DFT results

| Formula | Symmetry | Case | Functional | Remark | Result | experimental value |
|---|---|---|---|---|---|---|
| ScB9N | R-3m | dilute Si solute | r2SCAN | it replaces Sc; with a chemical potential of -3.3 eV for the replaced atom | heat of solution from its element 1.76 eV | - |
| PdGeO4 | C2/m, No. 12 | nitrogen incorporated on the oxygen sublattice (NO), lattice site 4i, frac. coords [0.39, 0, 0.14] | r2SCAN+rVV10 with HSE06 band edges | - | emission width at 300 K (hole capture at charge -1) 0.46 eV | - |
| tetragonal WSi2 | I4/mmm | - | r2SCAN | - | volume 13.4 Å³/atom | volume 13.48 Å³/atom (diffraction) |
| HfTiS4 | C2/m | - | HSE06 | - | theoretical layer band gap 1.27 eV | - |
| BaSn(AsO4)2 | C2/m, No. 12 | (11-2) face, top layer O, then O and O, from the bulk band edges | HSE06 | - | electron affinity 4.12 eV | - |
| Pt2NiGe | Fmmm, No. 69 | (111) face, top layer Ni, then PtGe | r2SCAN | - | outer atoms move out from slab middle (Ni) -0.15 Å | - |
| In2SnO5 | Cmcm, No. 63 | tin monovacancy (VSn), Δμ at the growth limit of lowest defect ΔH_f | r2SCAN with HSE06 band edges | - | formation energy with Fermi level at valence band top (charge -3) 13.94 eV | - |
| (Gd0.25Y0.75)2WO6 | P2_12_12_1, No. 19 | randomly substituted solid solution | r2SCAN | - | mean nearest neighbour distances (Gd–O) 2.36 Å; mean nearest neighbour distances (Y–O) 2.34 Å | - |
| ZnSiAsP | Cc | Dy on Zn's site, in the growth that favours it most | r2SCAN with HSE06 band edges | - | formation energy with Fermi level in mid gap 2.60 eV | - |
| K2Ca6Si4O15 | P2/c | O vacancy, site 4g at 0.29 0.49 0.99 | DD-RSH-CAM | further charges may be stable | transition level above valence band (+2/0) 5.49 eV; transition level below conduction band (+2/0) 3.27 eV | - |
| EuCuO2 | R-3m, No. 166 | (01-12) face, top layer O, then EuCu | r2SCAN | - | tensile surface stress averaged over directions 0.4 N/m | - |
| Sr3MoO6 | R-3, No. 148 | (01-12) face, top layer Sr, then 2 O and Sr, from the bulk band edges | HSE06 | - | electron affinity 1.18 eV | - |
| CoNiSi | Pnma, No. 62 | (013) face, top layer CoNiSi, then CoNiSi | r2SCAN | - | work function 5.01 eV | - |
| Ba2RhZn | P6_3/mmc, No. 194 | - | r2SCAN+rVV10 | - | layer thickness between outermost nuclei 4.10 Å; layer strain when freed 0.6 %; layer spacing in the crystal 8.50 Å; shortest contact between layers 5.02 Å | - |
| monoclinic gadolinium oxide | C2/m, No. 12 | (100) face, top layer half a plane of O, then GdO | r2SCAN | - | moment within spheres of topmost atoms (Gd) 6.80 μB | - |
| YNiSi2 | Cmcm, No. 63 | (001) face, top layer YNiSi2, then YNiSi2 | r2SCAN | - | work function 4.12 eV | - |